Simulation summary

Within PBEsol, trigonal AgCo2Mg6 in #164 is found to have a mean atomic volume of 17 Å^3/atom.
Within BEEF-vdW, NbAs in I41md (-1.5% uniaxial strain along [110]) is found to have a mean atomic volume of 18 Å^3/atom. In the lab, unstrained NbAs (I41md) shows a volume of 17.39 Å³/atom (diffraction).
rhombohedral FeTiO3 in #167 was studied in PBEsol (remark: not the ground state), where its mean atomic volume equals 10 Å^3/atom. In experiments on FeTiO3 (R-3), the volume is 10.53 Å³/atom (diffraction).
Within PET-MAD-S 1.6+D3(BJ) (machine-learned potential), HgZnSSe in R3m (-3% biaxial strain in the (0001) plane) is found to have a mean atomic volume of 23 Å^3/atom.
monoclinic Cd2Pb4TeSSe4 in #5 was studied in HSE06, where its mean atomic volume equals 28 Å^3/atom.
cubic HgSr2Ge in #221 was studied in PET-OMAD-S (machine-learned potential), where its mean atomic volume equals 29 Å^3/atom.
Within HSE06, hexagonal aluminium diboride in #191 is found to have a mean atomic volume of 8 Å^3/atom.
rhombohedral ZnRh4Sc3 in #166 was studied in PET-OMat-S (machine-learned potential), where its mean atomic volume equals 16 Å^3/atom.
Within PBEsol, MgBeSi2As4 in I-4 is found to have a mean atomic volume of 21 Å^3/atom.
Within HSE06, orthorhombic strontium molybdenum trioxide (ε_[001] = +0.75%, uniaxial) (remark: doubtful) is found to have a mean atomic volume of 12 Å^3/atom.
monoclinic dizinc pyrophosphate in #14 was studied in PET-OMat-S (machine-learned potential), where its mean atomic volume equals 12 Å^3/atom. In the lab, Zn2P2O7 (C2/c) shows a volume of 10.96 Å³/atom (diffraction).
Within HSE06, NaCl-type stannous sulfide is found to have a mean atomic volume of 24 Å^3/atom. In experiments on it, the volume is 24.39 Å³/atom (diffraction).
Within r2SCAN, triclinic MgAs4O8 in #2 (remark: doubtful: a label or description may not fit the structure that was computed) is found to have a mean atomic volume of 14 Å^3/atom.
Within PBEsol, orthorhombic Fe7CoB4 in #38 is found to have a mean atomic volume of 9 Å^3/atom.
tetragonal CuCo2Ti3 in #123 was studied in BEEF-vdW, where its mean atomic volume equals 14 Å^3/atom.
Cd4SSe2Te in P-4m2 (-0.5% uniaxial strain along [001]) was studied in PET-OMAD-S+D3(BJ) (machine-learned potential), where its mean atomic volume equals 28 Å^3/atom.
Within r2SCAN, TlYbSe2 in P63/mmc is found to have a mean atomic volume of 28 Å^3/atom.
monoclinic Ta2Te3 in #12 (ε_[010] = -1%, uniaxial) was studied in r²SCAN+D3(BJ), where its mean atomic volume equals 26 Å^3/atom. In the lab, unstrained Ta2Te3 (C2/m) shows a volume of 25.83 Å³/atom (diffraction).
Within PBEsol, orthorhombic Mn2Ni3Co5 in #38 is found to have a mean atomic volume of 10 Å^3/atom.
Within PBEsol, cubic Ni7Mn in #229 is found to have a mean atomic volume of 11 Å^3/atom.
Within SevenNet-l3i5+D3(BJ) (machine-learned potential), orthorhombic GaScRbF7 in #38 is found to have a mean atomic volume of 14 Å^3/atom.
monoclinic C16H8Br8GaS4Se8 in #15 (ε_[001] = -1%, uniaxial) was studied in r²SCAN+D3(BJ), where its mean atomic volume equals 19 Å^3/atom. In the lab, unstrained C16H8Br8GaS4Se8 (C2/c) shows a volume of 19.03 Å³/atom (293 K, diffraction).
rhombohedral TlScK2Cl6 in #146 was studied in PBEsol, where its mean atomic volume equals 30 Å^3/atom.
Within MACE-MPA-0 (machine-learned potential), orthorhombic AlInScAg in #47 (ε_[010] = +0.75%, uniaxial) is found to have a mean atomic volume of 20 Å^3/atom.